Computed values

When rock-salt sodium chloride in Fm-3m, #225 is calculated with DFT (PBEsol) (remark: without LO-TO splitting), the highest zone-center phonon is 169 cm⁻¹. Measurements on NaCl (Fm-3m) find a highest zone-centre phonon of 164 cm⁻¹ (film, far-infrared transmission). We ran DFT (PBEsol) on GeSn₅N₈ in Pm, #6 (remark: doubtful: the gap is so narrow that the bands may be inverted) and found that its hole mass (harmonic mean over directions) is 2.131 m_e. We ran r2SCAN meta-GGA on In4SeS3 in Pm (remark: doubtful: it relaxed to a cell whose proportions differ from the given one's by over 8%) and found that its lowest optical phonon at the zone centre (negative if imaginary) is 40.68 cm⁻¹. When GeSi₃O₈ in Cmmm, #65 (biaxial ε_∥ = +1.6%, (001) plane) is calculated with rigid-ion Morse (force field), the volume is 8.8 Å³ per atom. We ran r2SCAN meta-GGA on YIn₄N₅ (yttrium indium nitride) in I4/m, #87 and found that its electron effective mass is 0.13 electron masses. We ran DFT (PBE) on CoNiF4 in Cmmm (+1.2% biaxial strain in the (001) plane) and found that its largest spin moment on one atom is 2.514 μB, its energy relative to the unstrained cell is 1.479 meV/atom and its mean in-plane stress, positive in tension is 1.669 GPa. When AuFe intermetallic in R-3m, #166 is calculated with DFT (PBE), the formation energy is 0.24 eV per atom. We ran r2SCAN meta-GGA on CoAl2 in P-3m1 (remark: without LO-TO splitting) and found that its highest zone-center phonon is 350 cm⁻¹. We ran DFT (PBEsol) on Zn2SSe in P-4m2 (-1.6% biaxial strain in the (001) plane) and found that its strain normal to the (001) plane is 1.885 %. We ran rev-vdW-DF2 on Hf₄S₃SeTe₄ in P3m1, #156 and found that its formation energy is -1.21 eV per atom. When HgZnTe₂ (mercury zinc telluride) in R3m, #160 is calculated with PET-OMAD-S (machine-learned potential), the formation energy is -0.25 eV per atom. We ran DFT (PBEsol) on ZrTi5 in P-6m2 (at 20 GPa) and found that its density of states within about 0.2 eV of the Fermi level is 0.912 states/eV per atom. When ε-iron monosilicide in P2₁3, #198 (at 4 GPa) is calculated with DFT-LDA (remark: without LO-TO splitting), the highest zone-center phonon is 501 cm⁻¹. Measurements on FeSi (cubic, P213) at ambient pressure find a highest zone-centre phonon of 466 cm⁻¹ (single crystal, 20 K, infrared reflectivity with Kramers-Kronig analysis). We ran DFT (PBE) on titanium aluminum carbide 312 MAX phase (uniaxial strain ε = +2% along [11-20]) and found that its volume is 12.9 Å³ per atom. When zinc-blende ZnS in F-43m (+1.5% biaxial strain in the (001) plane) is calculated with DFT (PBE), the lowest optical phonon at the zone centre (negative if imaginary) is 255.0 cm⁻¹. When ThAu intermetallic in Cmcm, #63 is calculated with DFT (PBEsol), the density of states within about 0.2 eV of the Fermi level is 1.039 states/eV per atom, the mean Fermi velocity is 3.310 10⁵ m/s, the shear modulus (Hill average) is 25.47 GPa, the Young's modulus (Hill average) is 70.54 GPa, the Poisson's ratio (Hill average) is 0.385 and the longitudinal speed of sound in a polycrystal is 3.098 km/s. We ran Tersoff (force field) on a sheet of BN (+1.6% biaxial strain in its plane) (remark: without LO-TO splitting) and found that its highest zone-center phonon is 1567 cm⁻¹. We ran LDA (VWN) on rock-salt cadmium sulfide in Fm-3m, #225 (remark: doubtful: it includes the strain energy of another functional's geometry) and found that its energy relative to the wurtzite structure is 71.24 meV/atom. We ran DFT (PBE) on matlockite-type BaFCl and found that its volume is 24.2 Å³ per atom. In the lab, BaFCl (P4/nmm) shows a volume of 23.56 Å³/atom (diffraction). We ran r2SCAN meta-GGA on Ag₆AsPS₆ in R3, #146 (uniaxial strain ε = +2.4% along [0001]) and found that its volume is 21.6 Å³ per atom. We ran r2SCAN meta-GGA on Ge (germanium) in P4₃2₁2, #96 and found that its energy relative to the lonsdaleite structure is 151.1 meV/atom. We ran PET-MAD-S 1.6 (machine-learned potential) on TaNbAsP in Imm2, #44 and found that its bulk modulus is 163 GPa. We ran DFT (PBE) on a two-dimensional crystal of HfS₂ (hafnium disulfide) (+2% uniaxial strain along the shortest lattice vector) and found that its energy relative to the unstrained cell is 3.569 meV/atom and its uniaxial stress, positive in tension is 1.463 N/m. We ran r2SCAN meta-GGA on CdAlS2Cl in P2/m (on the lattice of CdScS2Cl) (remark: doubtful) and found that its hole mass (harmonic mean over directions) is 1.171 m_e. We ran DFT (PBE) on TiTaCo₆ intermetallic in P4/mmm, #123 (shear strain of +3.38% between the [110] and [001] directions) and found that its density of states within about 0.2 eV of the Fermi level is 1.158 states/eV per atom, its energy relative to the unstrained cell is 7.022 meV/atom and its shear stress is 5.607 GPa. We ran r2SCAN meta-GGA on InGaNAs in R3m, #160 (biaxial ε_∥ = +1.2%, (0001) plane) and found that its volume is 19.4 Å³ per atom. When Cd₂SnS₂Te in Imm2, #44 is calculated with AM05, the formation energy is -0.39 eV per atom. We ran r2SCAN meta-GGA on Na2CoSi2O6 in Fdd2 and found that its magnetic moment is 0.27 μB per atom. When CrCl₂ (chromium(II) chloride) in Pnn2, #34 (biaxial ε_∥ = -0.8%, (001) plane) is calculated with SevenNet-0 (machine-learned potential), the energy relative to the unstrained cell is 0.392 meV/atom and the mean in-plane stress, positive in tension is -0.310 GPa. We ran PBE+D3(BJ) on LuTaCl8 in P2 and found that its formation energy is -1.76 eV per atom. When anti-CdCl2-type Cs2O in R-3m (-0.75% biaxial strain in the (0001) plane) is calculated with DFT (PBEsol), the lowest optical phonon at the zone centre (negative if imaginary) is 51.15 cm⁻¹. We ran SCAN on MgZnTe₂ (magnesium zinc telluride) in P-4m2, #115 and found that its calculated smallest direct gap is 1.972 eV.